Calculated properties

[GGA-PBEsol] LaAu2ZnAl2 (P-3m1): calculated band gap = 0.00 eV
[HISS] orthorhombic Ba₂NaIn (Immm): calculated band gap = 0.00 eV
[HISS] tetragonal Pb₂SeTe (P4/nmm), +1.6% (001) biaxial strain: calculated band gap = 0.99 eV; vs expt.: unstrained PbSe0.5Te0.5 (alloy, Fm-3m): band gap 0.3 eV (300 K, optical gap)
[SOGGA] rhombohedral In₃Ga₂P₂Sb₃ (R3m), +1% uniaxial strain parallel to [0001]: calculated band gap = 0.00 eV
[PBEsol0] PtN2O2 (R-3m), +4.5% biaxial strain in the (0001) plane, other dimensions held: calculated band gap = 3.43 eV
[HSEsol] rhombohedral CaPtAl₂ (R3m), in the unit cell of BaPtAl₂: calculated band gap = 0.00 eV
[HSE] tetragonal ZrTi₅Sn₂ (I4/mmm): calculated band gap = 0.00 eV
[GGA-PBEsol] 4H-SiC (P6₃mc), uniaxial [112̄0] strain of +2.4%, laterally clamped: calculated band gap = 1.88 eV; vs expt.: unstrained SiC (4H, P63mc): band gap 3.3 eV (approximate)
[GGA-PBEsol] rhombohedral Pd₃Sn₂S₂ (R3̄m): calculated band gap = 0.00 eV
[HSE] MgPd2Ga (Fm-3m): calculated band gap = 0.00 eV
[r²SCAN] triclinic Ta₃NbN₄O₄ (P1): calculated band gap = 2.18 eV
[GGA-PBEsol] Li2CdGeSe2Te2 (Fmm2), -1% biaxial strain in the (010) plane: calculated band gap = 0.53 eV
[HSEsol] alpha-MgH₂, 4.5 GPa: calculated band gap = 4.70 eV
[MN15-L] tetragonal MgTiN₂ (I4₁/amd): calculated band gap = 0.31 eV
[HSE] BaYAg2 (P4/mmm): calculated band gap = 0.00 eV
[DSH] NaRbBi2S4 (C2): calculated band gap = 2.64 eV
[r²SCAN] trigonal Nb₂C (P3̄m1), -2.4% uniaxial strain parallel to [0001]: calculated band gap = 0.00 eV; vs expt.: unstrained NbC0.5 (alloy, orthorhombic): band gap 0 eV (a metal, no gap)
[HSE12s] tetragonal CeIrSi₃ (I4mm), in the unit cell of LuIrSi₃: calculated band gap = 0.00 eV; vs expt.: unstrained CeIrSi3 (I4mm): band gap 0 eV (a metal, no gap)
[HSE] Sr2Ca2Mg2As3P (Cm): calculated band gap = 1.63 eV
[r2SCANh] wurtzite LiCl: calculated band gap = 7.40 eV; vs expt.: LiCl (Fm-3m): band gap 9.5 eV (approximate, exciton absorption not clearly separated, optical absorption)
[HSE] monoclinic KSc₂NbO₆ (C2/m), in the unit cell of KY₂NbO₆: calculated band gap = 4.70 eV
[PBEsol+SOC] PdFe8 (I4/mmm): calculated band gap = 0.00 eV
[HSE] Mg2NiCu3 (R-3m), on the lattice of Mg2IrCu3: calculated band gap = 0.00 eV
[HSE] tetragonal NaLiTeO₄ (I4̄): calculated band gap = 4.82 eV
[r²SCAN] spinel CdAl₂O₄: calculated band gap = 3.41 eV
[HSE] monoclinic Ta₂WO₈ (Cm), +2.25% (001) biaxial strain: calculated band gap = 2.62 eV
[HSE] tetragonal BiSeO (I4/mmm), -1% uniaxial strain parallel to [001]: calculated band gap = 1.00 eV
[HSE] BaHOBr (P63mc): calculated band gap = 5.85 eV
[HSE] tetragonal RbIn₄I₅ (I4/m), +0.75% (001) biaxial strain: calculated band gap = 2.45 eV
[HSE] orthorhombic Ta₂Al (Cmcm): calculated band gap = 0.00 eV; vs expt.: Ta2Al (P42/mnm): band gap 0 eV (metallic, no gap)
[r2SCAN+D3(BJ)] rhombohedral Nb₂V₃Al (R3̄m): calculated band gap = 0.00 eV
[ωB97X] trigonal CaTlSbCl₆ (P312): calculated band gap = 8.19 eV